DFT results

DFT-r2SCAN predicts that MnP-type MoAs (+1.5% [010] uniaxial strain) has a lattice constant a of 6.012 Å, a lattice constant b of 3.431 Å, a lattice constant c of 6.351 Å, a density of 8.665 g/cm³, a mean distance to the nearest neighbour of 2.536 Å and a shortest distance from As to its first shell of neighbours of 2.536 Å.
DFT-r2SCAN predicts that tetragonal Al2Pd5Y in I4/mmm (under 5 GPa) has a lattice constant a of 4.072 Å, a lattice constant c of 14.71 Å, a density of 9.188 g/cm³, a mean distance to the nearest neighbour of 2.622 Å, a shortest distance from Al to its first shell of neighbours of 2.537 Å and a longest distance from Al to its first shell of neighbours of 2.881 Å. When Al2Pd5Y (tetragonal ZrNi2Al5-type, I4/mmm) at ambient pressure is measured, a = 4.121, c = 14.822 Å (powder, X-ray diffraction).
DFT-r2SCAN gives rhombohedral IrHgF6 in R-3 a lattice constant a of 5.164 Å, a lattice constant c of 14.85 Å, a density of 7.362 g/cm³ and a mean distance to the nearest neighbour of 1.987 Å.
DFT-r2SCAN gives orthorhombic Al3Cu3MoNb in Pmm2 (-2.4% [001] uniaxial strain) a lattice constant a of 3.839 Å, a lattice constant b of 3.932 Å, a lattice constant c of 7.484 Å, a density of 6.769 g/cm³, a mean distance to the nearest neighbour of 2.620 Å and a shortest distance from Al to its first shell of neighbours of 2.570 Å.
DFT-r2SCAN gives tetragonal Fe2La3O3P2 in I4/mmm a lattice constant a of 3.773 Å, a lattice constant c of 21.15 Å, a density of 7.040 g/cm³ and a mean distance to the nearest neighbour of 2.218 Å.
DFT-r2SCAN predicts that La2IrIn8 in P4/mmm (+1% uniaxial strain along [110]) has a lattice constant a of 4.748 Å, a lattice constant c of 12.40 Å, a density of 8.249 g/cm³, a mean distance to the nearest neighbour of 3.081 Å, a shortest distance from In to its first shell of neighbours of 2.788 Å and a longest distance from In to its first shell of neighbours of 3.393 Å. In experiments on La2IrIn8 (P4/mmm), a = 4.703, c = 12.36 Å (powder X-ray diffraction of In-flux-grown crystals).
r2SCAN+rVV10 predicts that trigonal Sn3ZrS7Te in P3m1 (-1.6% [1-100] uniaxial strain) has a lattice constant a of 3.672 Å, a lattice constant c of 24.41 Å, a density of 4.609 g/cm³, a mean distance to the nearest neighbour of 2.591 Å, a shortest distance from Sn to its first shell of neighbours of 2.561 Å and a longest distance from Sn to its first shell of neighbours of 2.597 Å.
DFT-r2SCAN gives orthorhombic ZnAg2Pt6 in Fmmm (+1.2% isotropic strain within the (001) plane) a lattice constant a of 3.953 Å, a lattice constant b of 11.92 Å, a lattice constant c of 11.88 Å, a density of 17.23 g/cm³, a mean distance to the nearest neighbour of 2.770 Å and a shortest distance from Ag to its first shell of neighbours of 2.778 Å.
DFT-r2SCAN predicts that a sheet of Sb2S3 (+0.8% uniaxial strain along a shortest lattice vector) has a lattice constant a of 3.836 Å, a lattice constant b of 11.31 Å, a mean distance to the nearest neighbour of 2.489 Å, a height between the outermost atoms of 4.774 Å, a shortest distance from S to its first shell of neighbours of 2.424 Å and a longest distance from S to its first shell of neighbours of 2.660 Å.
DFT-r2SCAN predicts that Fe3Ni7 in C2/m (+4.5% biaxial strain in the (001) plane) has a lattice constant a of 13.34 Å, a lattice constant b of 3.693 Å, a lattice constant c of 4.871 Å, a density of 8.311 g/cm³, a mean distance to the nearest neighbour of 2.430 Å and a shortest distance from Fe to its first shell of neighbours of 2.426 Å.
DFT-r2SCAN gives trigonal V3TaTi2C4 in P-3m1 a lattice constant a of 3.044 Å, a lattice constant c of 14.50 Å, a density of 6.817 g/cm³, a mean distance to the nearest neighbour of 2.064 Å, a shortest distance from Ta to its first shell of neighbours of 2.227 Å and a longest distance from Ta to its first shell of neighbours of 2.227 Å.
r2SCAN+D3(BJ) gives C11H6ClO3P in P-1 (at 4.5 GPa) a lattice constant a of 6.366 Å, a lattice constant b of 7.963 Å, a lattice constant c of 9.401 Å, a density of 2.076 g/cm³, a mean distance to the nearest neighbour of 1.244 Å and a shortest distance from O to its first shell of neighbours of 1.201 Å.
DFT-PBEsol predicts that tetragonal Ag3CoSc4 in P4/mmm (+1.2% [001] uniaxial strain) has a lattice constant a of 3.204 Å, a lattice constant c of 14.14 Å, a density of 6.432 g/cm³, a mean distance to the nearest neighbour of 2.845 Å, a shortest distance from Co to its first shell of neighbours of 2.713 Å and a longest distance from Co to its first shell of neighbours of 2.713 Å.
DFT-r2SCAN gives rhombohedral La2OSeF2 in R-3m (under 8 GPa) a lattice constant a of 4.064 Å, a lattice constant c of 43.34 Å, a density of 6.604 g/cm³, a mean distance to the nearest neighbour of 2.479 Å, a shortest distance from F to its first shell of neighbours of 2.356 Å and a longest distance from F to its first shell of neighbours of 2.681 Å. In the lab, La2OSeF2 (R-3m) at ambient pressure shows a = 4.181, c = 44.782 Å (single crystal, single-crystal X-ray diffraction).
DFT-HSE06 predicts that monoclinic C4H7I2NTe2 in Cc (+3.6% [001] uniaxial strain) has a lattice constant a of 19.01 Å, a lattice constant b of 6.425 Å, a lattice constant c of 14.08 Å, a density of 3.066 g/cm³, a mean distance to the nearest neighbour of 1.478 Å and a shortest distance from I to its first shell of neighbours of 2.776 Å.
r2SCAN+rVV10 predicts that trigonal MoWNbSe6 in P3m1 has a lattice constant a of 3.359 Å, a lattice constant c of 19.40 Å, a density of 7.417 g/cm³ and a mean distance to the nearest neighbour of 2.552 Å.